Simulation summary

Q: What does MACE-MPA-0 (machine-learned potential) give for trigonal manganese tin fluoride (Mn2SnF6) (P-31m, No. 162)?
A: The mean atomic volume is 16.2 A^3/atom.

Task: estimate the PET-MAD-S 1.6 (machine-learned potential) result for orthorhombic tantalum vanadium tungsten silicide (TaVWSi6) (Fmm2, No. 42).
Answer: mean atomic volume 13.4 A^3/atom

In experiments on WO3 (P4/nmm), the volume is 13.83 Å³/atom (diffraction).
Task: estimate the WC result for tetragonal tungstic oxide (P4/nmm, No. 129).
Answer: mean atomic volume 13.9 A^3/atom

Q: What does r2SCAN+D3(BJ)-ATM give for hexagonal ThCd2 intermetallic (P6/mmm, No. 191)?
A: The mean atomic volume is 25.1 A^3/atom.

Task: estimate the r²SCAN result for monoclinic Pt3Sn4 intermetallic (C2/m, No. 12).
Answer: mean atomic volume 20.9 A^3/atom

Task: estimate the GGA-PBEsol result for cubic magnesium scandium oxide (Mg2Sc6O) (Fm-3m, No. 225).
Answer: mean atomic volume 20.3 A^3/atom

Task: estimate the GGA-PBEsol result for triclinic ordered Ba2Sn0.25Ge0.75P2 (P1, No. 1).
Answer: mean atomic volume 29.3 A^3/atom

In the lab, YAlO3 (P63/mmc) shows a volume of 12.34 Å³/atom (diffraction).
Q: What does GGA-PBEsol give for yttrium monoaluminate perovskite?
A: The mean atomic volume is 10.1 A^3/atom.

Task: estimate the r²SCAN result for Hf3TiIn (Cmcm).
Answer: mean atomic volume 21.0 A^3/atom

Task: estimate the GGA-PBEsol result for tetragonal Nb3MoRu2 intermetallic (P4/mmm, No. 123).
Answer: mean atomic volume 15.7 A^3/atom

Task: estimate the optPBE-vdW result for Au2HgSiSTe2Se (Cm).
Answer: mean atomic volume 28.5 A^3/atom

Task: estimate the GGA-PBEsol result for NbRu2Fe (P4/mmm).
Answer: mean atomic volume 14.2 A^3/atom

Task: estimate the r²SCAN result for tetragonal Ti3TaMn2 intermetallic (P4/mmm, No. 123).
Answer: mean atomic volume 14.6 A^3/atom

Q: What does GGA-PBEsol give for orthorhombic ScNiPt4 intermetallic (Cmmm, No. 65)?
A: The mean atomic volume is 16.1 A^3/atom.

Q: What does r²SCAN give for trigonal Zr3TaW8 intermetallic (P3m1, No. 156)?
A: The mean atomic volume is 18.2 A^3/atom.

Q: What does MACE-MPA-0 (machine-learned potential) give for Sc2Nb2Fe2SiGe3 (Cm)?
A: The mean atomic volume is 16.0 A^3/atom.

Q: What does PET-OMAD-S (machine-learned potential) give for orthorhombic tungsten platinum germanide (WPt2Ge3) (Pmc2_1, No. 26)?
A: The mean atomic volume is 15.7 A^3/atom.

Task: estimate the GAM result for monoclinic Al4GaInSb2As4 (Cm, No. 8).
Answer: mean atomic volume 27.4 A^3/atom

Q: What does MACE-MPA-0+D3(BJ) (machine-learned potential) give for triclinic Be2H3BO5 (P1, No. 1)?
A: The mean atomic volume is 8.2 A^3/atom.

Task: estimate the rVV10 result for rhombohedral MgS2C2O6F6 (R-3, No. 148).
Answer: mean atomic volume 13.1 A^3/atom

Task: estimate the vdW-DF3-opt2 result for monoclinic zirconium(IV) selenide (ZrSe2) (C2/m, No. 12).
Answer: mean atomic volume 21.3 A^3/atom

Task: estimate the r²SCAN result for orthorhombic TaV5W6 intermetallic (Immm, No. 71).
Answer: mean atomic volume 14.8 A^3/atom

Q: What does SevenNet-l3i5 (machine-learned potential) give for monoclinic titanium zirconium nitride (TiZr2N) (C2/m, No. 12)?
A: The mean atomic volume is 16.9 A^3/atom.

Task: estimate the GAM result for tetragonal Hf4CoZn intermetallic (P4/mmm, No. 123).
Answer: mean atomic volume 19.1 A^3/atom

Q: What does PET-OMat-S (machine-learned potential) give for monoclinic lanthanum thallium bismuth selenide (LaTl2BiSe4) (P2/m, No. 10)?
A: The mean atomic volume is 31.8 A^3/atom.

Experimentally, Na2BaFeV2O8 (P-3m1) has a volume of 13.65 Å³/atom (293 K, diffraction).
Q: What does GGA-PBEsol give for Na2BaFeV2O8 (P-3m1)?
A: The mean atomic volume is 13.2 A^3/atom.

Q: What does r²SCAN give for cubic potassium rubidium rhenium bromide (KRbReBr6) (F-43m, No. 216) (remark: not the ground state)?
A: The mean atomic volume is 32.2 A^3/atom.

Task: estimate the PET-MAD-S 1.6 (machine-learned potential) result for orthorhombic Ti3Nb2ZrGe2Si (Amm2, No. 38).
Answer: mean atomic volume 16.8 A^3/atom

Q: What does r2SCAN+rVV10 give for orthorhombic Y2RhNiAl intermetallic (Imm2, No. 44)?
A: The mean atomic volume is 19.2 A^3/atom.

Task: estimate the PET-OMat-S (machine-learned potential) result for Mn4FePt3 (Pmmm).
Answer: mean atomic volume 14.3 A^3/atom

Task: estimate the PET-OMat-S (machine-learned potential) result for tetragonal niobium platinum silicide (NbPtSi2) (P4/nmm, No. 129).
Answer: mean atomic volume 15.6 A^3/atom

Task: estimate the GGA-PBEsol result for hexagonal SrLa2Cu6 intermetallic (P6/mmm, No. 191).
Answer: mean atomic volume 20.1 A^3/atom